Simulation summary

compound; symmetry; case; theory; remark; result; experimental value
B2 RuTi; No. 221; -; r²SCAN; doubtful: two programs disagree under PBEsol; "real refractive index (589 nm) 5.712; extinction coefficient κ (λ = 193 nm) 2.865"; -
tetragonal calcium lanthanum cobalt germanide (CaLaCo4Ge4); No. 123; -; TASK; -; calculated band gap 0.0 eV; -
Mn3Rh; P-4m2; -; GGA-PBEsol; -; volume per atom 12 Å3/atom; -
monoclinic Mn2GeCl6; No. 12; constrained to the Mn2GeBr6 lattice; rVV10; doubtful; harmonic mean of the directional hole effective masses 2.175 mₑ; -
SrNiSO6; P312; -0.5% biaxial strain in the (0001) plane; HSE; -; strain perpendicular to the (0001) plane 0.362 %; -
Mn5Pt; Cmmm; -; r²SCAN; -; net magnetic moment μ 0.0 μB/atom; -
rhombohedral Sc8Ge4TeSe3; No. 166; -; GGA-PBEsol; -; volume per atom 21 Å3/atom; -
trigonal SnSb2O6; No. 162; -; GGA-PBEsol; -; total (electronic + ionic) dielectric constant 24; -
Li3In; I4/mmm; -; PET-OMat-S (machine-learned potential); -; compression modulus 24 GPa; -
BaGeS2O8; R-3m; -; r²SCAN; -; ΔE_f -1.9 eV/atom; -
monoclinic strontium lead selenide (SrPb5Se6); No. 12; -; HSE; -; Pb-site bond length averaged over the 6 nearest neighbours 3.094 Å; -
tetragonal uranium gold germanide (UAu2Ge2); No. 139; -; r²SCAN; "not the ground state; doubtful: the cells may be in different spin or electronic states, so their differences needn't come from the stated change"; "density of electronic states g(E) within roughly 0.2 eV on either side of the Fermi level 0.799 states/eV per atom; spin polarization P close to the Fermi level 69.52 %; maximum site-projected spin moment 2.632 Bohr magnetons"; -
Y4CSn2; I4/mmm; -; GGA-PBEsol; -; compression modulus 73 GPa; -
tetragonal lanthanum hafnium oxide (La2HfO2); No. 139; -; AM05; -; density of electronic states g(E) within roughly 0.2 eV on either side of the Fermi level 1.412 states/eV per atom; -
tetragonal pentaniobium trisilicide; No. 140; -1.5% axial strain in the [100] direction; PET-OMAD-S (machine-learned potential); -; "strain-induced change in total energy 3.263 meV per atom; axial stress under uniaxial loading (tensile positive) -4.420 GPa"; -
triclinic CoCdMgAs2O8; No. 1; (001) plane strained biaxially by +1.6%; r²SCAN; doubtful; harmonic mean of the directional hole effective masses 5.489 mₑ; -
cubic thallium hexachlorostannate; No. 225; (001) plane strained biaxially by +1.5%; GGA-PBEsol; -; average electron effective mass 0.43 mₑ; -
cubic Fe-Al-Ga compound Fe2Al3Ga; No. 227; -; PBEsol+DMFT; -; "maximum long-time d-shell magnetic moment in the paramagnetic phase 0.379 Bohr magnetons; maximum equal-time d-shell moment 1.716 Bohr magnetons; quasiparticle mass enhancement 1.452"; -
YZnSn2; P4/nmm; -; vdW-DF3-opt2; -; density of electronic states g(E) within roughly 0.2 eV on either side of the Fermi level 0.415 states/eV per atom; -
tetragonal GaBP2; No. 115; -; evGW0@r2SCAN; -; calculated band gap 1.4 eV; -
Ta5Ag; C2/m; -; HSE; -; volume per atom 18 Å3/atom; -
trigonal disodium hexafluoroiridate; No. 162; at 5 GPa; HISS; -; calculated band gap 3.2 eV; -
ZrV2N; P4/nmm; -; PET-OMat-S (machine-learned potential); -; "C44 46.17 GPa; ν_H 0.327; polycrystalline longitudinal sound velocity 6.681 km s⁻¹; transverse elastic wave velocity in the polycrystal 3.388 km s⁻¹; Debye temperature (elastic) 478.9 K"; -
trigonal nickel platinum oxide (NiPtO4); No. 164; -1% axial strain in the [0001] direction; rVV10; doubtful: the gap is so narrow that the bands may be inverted; average electron effective mass 1.20 mₑ; -
monoclinic C8H4Cl2O2; No. 15; -; rVV10; -; volume per atom 12 Å3/atom; -
hexagonal Mg-Zr-Pd compound MgZrPd2; No. 194; -; GGA-PBEsol; -; ΔE_f -0.6 eV/atom; -
triclinic C6H11NSe5; No. 1; -; HSE06+D3(BJ); -; calculated minimum direct band gap 2.381 eV; -
AgGaSe2; P42/m; -; rSCAN; -; volume per atom 31 Å3/atom; AgGaSe2 (I-42d): volume = 24.42 Å³/atom (diffraction)
rhombohedral Ga3Se3S; No. 166; -; SCAN; doubtful: it includes the strain energy of another functional's geometry; ΔE_f -0.5 eV/atom; -
URh2Ge2; I4/mmm; -; HISS; -; calculated band gap 0.0 eV; URh2Ge2 (phase not stated): band gap = 0 eV (a metal, no gap)
Y2ScGaN4; Fmmm; -; LMBJ; doubtful; average electron effective mass 0.43 mₑ; -
hexagonal vanadium gold aluminum carbide (V4AuAlC2); No. 187; -; TPSS; doubtful: it includes the strain energy of another functional's geometry; ΔE_f -0.5 eV/atom; -